When Ir3Pd3Ge2Si [P-6] is calculated with r2SCAN+SOC, the theoretical energy gap is 0.00 eV.
In the lab, NiMn (L1_0, P4/mmm) shows a band gap of 0 eV (a metal, no gap). When CsCl-type NiMn is calculated with GW (G0W0 from PBE), the theoretical energy gap is 0.00 eV.
We ran r2SCAN+D3(BJ)-ATM on ordered Sr0.75Ca0.25O [Cmmm] and found that its theoretical energy gap is 3.78 eV.
When SnC2N2Se2 [P-1] (on the lattice of SnC2N2S2) is calculated with rev-vdW-DF2, the theoretical energy gap is 2.04 eV.
We ran HSE06 on Be2PN3 [Cmc2_1] and found that its theoretical energy gap is 6.33 eV.
We ran HSE03 on Ti4V [I4/m] and found that its theoretical energy gap is 0.00 eV.
Experimentally, WSeS (P3m1) has an optical gap of 1.84 eV (film, 1 layer, photoluminescence band centre). We ran LDA (VWN) on WSeS [P-6m2] ((2+2) SL) and found that its theoretical energy gap is 0.74 eV.
We ran B3PW91 on BaSrTe2 [P4/mmm] (at 2 GPa) and found that its theoretical energy gap is 2.66 eV.